First-principles data

DFT-HSE06 predicts that the (101) surface of Fe5CoNi4 [P4/m] (8.9 Å film) has a net magnetization of 2.07 Bohr magnetons per atom. HSEsol+SOC predicts that the (110) surface of WRu2Si [P4/mmm, #123] (6.0 Å thick layer) has a work function Φ of 4.91 eV. PBEsol+D3(BJ) gives a sheet of InGaS3 [Cmc21] (2 layers) a valence band maximum below the vacuum level of 6.60 eV. HISS gives Ni2AuZn [P4/mmm] (remark: doubtful: the cell isn't fully relaxed) an elastic stiffness constant C13 of 106.2 GPa, an elastic stiffness constant C33 of 150.0 GPa, an elastic stiffness constant C44 of 53.00 GPa, a max. atomic spin moment ms of 0.992 Bohr magnetons, a Poisson's ratio (Hill) of 0.398 and a polycrystalline longitudinal sound velocity of 3.899 km s⁻¹. DFT (LDA) predicts that ScIrGa [Pnma] has a D(E) averaged from about 0.4 eV below to about 0.4 eV above EF of 0.538 states/eV per atom. DFT-r2SCAN predicts that Sc3Ir2Cu [Cmmm, #65] has a D(E) averaged from about 0.4 eV below to about 0.4 eV above EF of 0.484 states/eV per atom. DFT-PBEsol gives the neutral v_V defect (site 1 of 4) in ZrTa3V8 [P3m1, #156] (36-atom supercell, referenced to the pure elements) an energy of formation of 2.54 eV. DFT-PBEsol gives the neutral V_Sc defect (11-fold site) in Sc5Ga2Si [Fmmm, #69] (32-atom supercell, referenced to the pure elements) (remark: doubtful: it relaxed to a cell whose proportions differ from the given one's by over 8%) an energy of formation of 2.12 eV. DFT-r2SCAN predicts that the Se_Te defect in Y4As3Te [Pmmm, #47] (1 of 4 replaced) has an a of 4.150 angstrom, a b lattice parameter of 5.883 angstrom, a unit cell dimension c of 8.352 angstrom, an average bond length at the dopant site (6 nearest neighbors) of 2.959 angstrom and a ΔV_atom/V_atom of -1.281 %. SCAN0 predicts that 2H-silver aluminium oxide has a calculated width of the largest electronic gap close to EF of 3.998 eV and a calculated E_gap (HOMO-LUMO) of 3.998 eV. When AgAlO2 (Pna21) is measured, the band gap is 2.83 eV. DFT-PBEsol predicts that Ir substituting for Pt in L12 MnPt3 [Pm-3m] (4.17% Ir) has an a of 3.869 angstrom, an average bond length at the dopant site (12 nearest neighbors) of 2.718 angstrom and a ΔV_atom/V_atom of -0.354 %. vdW-DF3-opt2 predicts that the neutral O_i defect in Au2Zn3Sn2 [P63/mmc, #194] (supercell size: 42 atoms) has a D(E) averaged from about 0.4 eV below to about 0.4 eV above EF of 0.313 states/eV per atom.